Calculated properties

Task: estimate the r2SCAN+rVV10 result for Tl4SnTe2Se (space group #140).
Answer: bulk modulus 36 GPa

Q: What does r²SCAN give for Ti3Ta4W12Ru4Os4Sn3 (space group Cmmm)?
A: The bulk modulus is 272 GPa.

Task: estimate the r2SCAN+rVV10 result for Al4SbAs3 (space group P-43m).
Answer: bulk modulus 71 GPa

When ZrN (Fm-3m) is measured, the bulk modulus is 249 GPa (cubic rocksalt).
Q: What does r²SCAN give for rock-salt ZrN (space group Fm-3m)?
A: The bulk modulus is 264 GPa.

Q: What does r²SCAN give for LaCoTeO6 (space group #182)?
A: The bulk modulus is 155 GPa.

Task: estimate the r²SCAN result for Mn4GeSi3 (space group R3).
Answer: bulk modulus 168 GPa

Task: estimate the r²SCAN result for BaSr2Ge3O9 (space group #2).
Answer: bulk modulus 69 GPa

Task: estimate the r²SCAN result for Cd3Zn5Br16 (space group C2).
Answer: bulk modulus 6 GPa

Q: What does r2SCAN+rVV10 give for Ag4Sn (space group #11)?
A: The bulk modulus is 100 GPa.

In the lab, SiO2 (amorphous) shows a bulk modulus of 36 GPa (adiabatic).
Task: estimate the r²SCAN result for silica (space group #9).
Answer: bulk modulus 24 GPa

Task: estimate the r2SCAN+rVV10 result for ScIn2S4 (space group #164).
Answer: bulk modulus 34 GPa

Experimentally, WB (I41/amd) has a bulk modulus of 381 GPa (powder, radial X-ray diffraction in a diamond anvil cell to 36 GPa).
Q: What does r²SCAN give for tungsten monoboride (space group #194)?
A: The bulk modulus is 317 GPa.

Experimentally, MgWO4 (P2/c) has a bulk modulus of 144 GPa (single crystal, high-pressure single-crystal diffraction of Macavei and Schulz).
Q: What does r2SCAN+U give for magnesium tungstate (space group #12)?
A: The bulk modulus is 94 GPa.

Q: What does r2SCAN+U give for V4Mo2O15 (space group #12)?
A: The bulk modulus is 58 GPa.

Task: estimate the r2SCAN+U result for Li4MoO5 (space group C2/c).
Answer: bulk modulus 98 GPa

Task: estimate the r²SCAN result for Ba3InTa4O12 (space group Im-3m).
Answer: bulk modulus 199 GPa